DFT results

[r2SCAN+U fit to orders, mean field] MoF3 (R-3c, rhombohedral), transition: Néel: mean-field Néel temperature by the fit to orders = 57 K
[r2SCAN+rVV10] Na2Ba2OTe2 (I4/mmm, tetragonal): calculated least direct gap = 2.13 eV
[GGA-PBE] CeCuSi (P6_3/mmc, hexagonal): volume = 19.9 Å³/atom; vs observed: volume 20.44 Å³/atom (diffraction)
[HSE] Cs3Ca2Cl7 (I4/mmm, tetragonal): calculated least direct gap = 6.67 eV
[r2SCAN+rVV10] BaAlO2I (C222_1, orthorhombic): volume = 21.7 Å³/atom
[GGA-PBE] U5IrTe3 (P63/mcm): largest atomic moment = 2.39 μB, magnetisation = 0.38 T, size of the spin polarisation at Fermi level = 43 %, lead of parallel spins over the best other order = -1 meV per magnetic atom
[GGA-PBE] Cs3Sb (P6_3/m, hexagonal): net magnetic moment = 0.00 μB/atom
[the learned potential PET-MAD, at its own relaxed structure and not DFT's] CaSn2ICl5 (Ama2): volume in a learned potential, at its own relaxed structure = 27.90 Å³ per atom, formation energy in a learned potential, at its own relaxed structures = -1.545 eV per atom, energy above rivals in a learned potential, at its own relaxed structures = 33 meV per atom
[r2SCAN+rVV10] KTaSe3 (C2/m, monoclinic), spin-restricted: shear modulus = 19 GPa, Young's modulus = 47.7 GPa
[GGA-PBE] K2TaSbO6 (Fm-3m): density = 6.10 g/cm³, energy above competing phases = 44 meV/atom, cohesive energy = 5.21 eV/atom
[GGA-PBE] LiSnF3 (R3m, rhombohedral), compare: mixture: band gap in PBE = 3.92 eV
[r2SCAN+rVV10] LaOs2Be2 (I4/mmm): density = 10.71 g/cm³, cohesive energy = 5.85 eV/atom, states at Fermi level = 0.554 per eV per atom
[r2SCAN+rVV10] CuBe3S4 (Pmm2, orthorhombic): density = 3.03 g/cm³, cohesive energy = 4.46 eV/atom, states at Fermi level = 0.303 per eV per atom
[r2SCAN+U] tetragonal NiCr2O4: volume = 10.3 Å³/atom; vs observed: volume 10.07 Å³/atom (diffraction)
[HSE] NaCuS (P6_3/mmc, hexagonal): calculated band gap = 1.51 eV
[an optimally tuned hybrid (PBE-based)] rhombohedral YOF (R-3m): tuned share of exact exchange at short range = 27.5 %, spread of the Wannier function that it's tuned on = 2.36 Å²
[r²SCAN] ZrPdGe (P-62m): bulk modulus = 158 GPa
[r²SCAN] Ca2InF7 (Aem2, orthorhombic): density = 4.44 g/cm³, energy above competing phases = 12 meV/atom, cohesive energy = 4.93 eV/atom
[r²SCAN] ordered MnRh2Se1.5S2.5 (R3m, rhombohedral): net magnetic moment = 0.00 μB/atom
[GGA-PBEsol] AcSnN (C2/m): volume = 24.0 Å³/atom
[HSE] Ga2ZrTe4 (P-3m1): calculated least direct gap = 0.91 eV
[r2SCAN+rVV10] TlHg3SbTe5 (R-3m): net magnetic moment = 0.00 μB/atom
[r²SCAN] Ba2Al3Si (P-6m2): volume = 29.7 Å³/atom
[PBE force theorem, mean field] Fe7Sn (Im-3m), transition: Curie: mean-field Curie temperature by the force theorem = 1907 K